Computed values

## rhombohedral Co8TaY3 [R3m, rhombohedral]
SevenNet-l3i5 (machine-learned potential) results
bulk modulus K: 117 GPa

## BaCaHf2O6 [Fm-3m], on the lattice of BaSrHf2O6
hybrid DFT (HSE06) results
calculated band gap: 5.22 eV

## monoclinic AlCl6Sb [C2/m, monoclinic]
DD-r2SCANH results
calculated E_g (direct): 6.219 eV

## monoclinic O2Zr, [010], [100] shear strain component = +3%
LAK results
calculated E_g (direct): 4.373 eV
experimental value: unstrained O2Zr (monoclinic, P21/c): smallest direct gap 5.3 eV (electron energy loss spectroscopy)

## tetragonal Fe5Si3U [P4/mmm, tetragonal]
DFT (PBEsol) results
remark: doubtful
volume: 12.4 A^3/atom

## OF2 [Fm-3m]
r2SCAN+D3(BJ) results
density of electronic states g(E) within roughly 0.2 eV on either side of the Fermi level: 1.868 states/eV per atom
mean magnitude of the group velocity on the Fermi surface: 1.351 10⁵ m/s
energy relative to the Pnma phase: 1465 meV/atom

## Cs4RbKAs2 [P-6m2]
DFT (PBEsol) results
density of electronic states g(E) within roughly 0.2 eV on either side of the Fermi level: 0.327 states/eV per atom

## Br [Immm]
HSE06+D3(BJ) results
density of electronic states g(E) within roughly 0.2 eV on either side of the Fermi level: 0.325 states/eV per atom
mean magnitude of the group velocity on the Fermi surface: 14.10 10⁵ m/s

## orthorhombic Ag2FeSc6 [Amm2, orthorhombic]
DFT (LDA) results
remark: doubtful: it includes the strain energy of another functional's geometry
formation enthalpy: -0.17 eV/atom

## orthorhombic HfPd4Sb4Ti2 [Ama2, orthorhombic]
DFT (r2SCAN) results
formation enthalpy: -0.70 eV/atom

## rhombohedral AsCuSeTe [R3m, rhombohedral]
mBEEF results
direction-averaged hole mass m_h (harmonic mean): 0.399 m₀

## tetragonal Cu3MoTi4 [P4/mmm, tetragonal], uniaxially strained by -0.8% along [100]
DFT (r2SCAN) results
length of lattice vector c: 12.11 Å
calculated density: 6.712 g/cm^3
mean nearest-neighbour distance: 2.672 Å
distance from copper to the closest atom in its first coordination shell: 2.662 Å
maximum first-shell bond length around copper: 3.142 Å
average strain perpendicular to the loading direction: 0.295 %

## triclinic C16H4F10N4 [P-1, triclinic], under 2 GPa
HSE06+D3(BJ) results
average electron effective mass: 2.32 m₀

## SiO2 [Ama2], at 8 GPa
hybrid DFT (HSE06) results
maximum first-shell bond length around oxygen: 1.609 Å
ΔV/V_0: -19.68 %

## cubic Mg2Se4Si [Fd-3m, cubic]
DFT (LDA) results
longitudinal sound speed in the polycrystalline material: 4.996 km/s
shear sound speed (polycrystalline): 2.652 km/s
Debye temperature from elastic constants: 316.6 K

## MgZrCoRh [P-42m]
hybrid DFT (HSE06) results
calculated band gap: 0.00 eV